DFT results

compound & symmetry & system & experiment & theory & remark & result \\
\hline
Ge2 Sb1 Te5 Ti1 & P3m1, trigonal & under uniaxial strain of -3% in the [11-20] direction & - & rev-vdW-DF2 & doubtful & average DOS within approximately ±0.2 eV of the Fermi level 0.435 states/eV per atom; spin polarisation near the Fermi level 61.60 % \\
Co1 Mo1 Si1 & F-43m, cubic & lattice fixed to that of HfCoSi & - & DFT-PBEsol & - & mean nearest-neighbour distance 2.476 Å; average Mo-site bond length (4 nearest neighbors) 2.476 Å \\
B1 NaBr & - & - & NaBr (Fm-3m): highest zone-centre phonon = 135 cm⁻¹ (film, far-infrared transmission) & DFT-PBEsol & without LO-TO splitting & maximum zone-center phonon frequency (no LO-TO splitting) 138 cm^-1 \\
Br1 F1 Mg1 & P63/mmc, hexagonal & under uniaxial strain of -1.2% in the [1-100] direction & - & DFT-PBEsol & - & electron band mass 0.37 mₑ \\